NiPtRu2Si8 in R3m, #160 by SevenNet-l3i5 (machine-learned potential) → volume 14.8 Å³ per atom
defect chalcopyrite Ga2CdSe4, biaxially strained by +2% in the (110) plane, cell otherwise fixed by GLLB-SC → hole mass (harmonic mean over directions) 0.431 m_e
Ni3Co3Mg2C2 in P4mm, #99 by DFT-r2SCAN → density 6.657 g/cm³, mean distance to the nearest neighbour 2.021 Å, lattice constant a 3.756 Å, lattice constant c 7.525 Å
rock-salt ZrC by MS2 → volume 12.9 Å³ per atom [experimental value: volume = 12.98 Å³/atom (298 K, diffraction)]
Cu2GeP2Cl2 in Fmm2, #42 by PET-OMat-S (machine-learned potential) → volume 21.0 Å³ per atom
ordered Ga0.625Al0.375N in Cm, #8, under uniaxial strain of -1.5% in the [001] direction by DFT-PBEsol → longest distance from N to its first shell of neighbours 1.956 Å, mean transverse strain 0.376 %
AgRb2I3 in P-3m1, #164, using the K2AgI3 cell parameters by DFT-r2SCAN → mean electron effective mass 0.33 electron masses
BaSrTi2O6 in P4/mmm, at 3 GPa by DFT-PBE → lattice constant a 3.965 Å, lattice constant c 7.925 Å, density 5.553 g/cm³, mean distance to the nearest neighbour 2.133 Å, shortest distance from Sr to its first shell of neighbours 2.755 Å, longest distance from Sr to its first shell of neighbours 2.804 Å
1T-TiSe2, (0001) biaxial strain, ε = -3.6% by PBE+D3(BJ) → strain normal to the (0001) plane 2.358 %
SnHfSe4 in P-3m1, #164, under an applied pressure of 3 GPa by DFT (LDA) → volume 22.5 Å³ per atom
Ru5Nb3MoTi in Pm, #6 by DFT-r2SCAN → volume 15.3 Å³ per atom
Ge3NbO8 in P-4m2, #115 by MACE-MPA-0 (machine-learned potential) (remark: without LO-TO splitting) → highest zone-center phonon frequency 678 cm⁻¹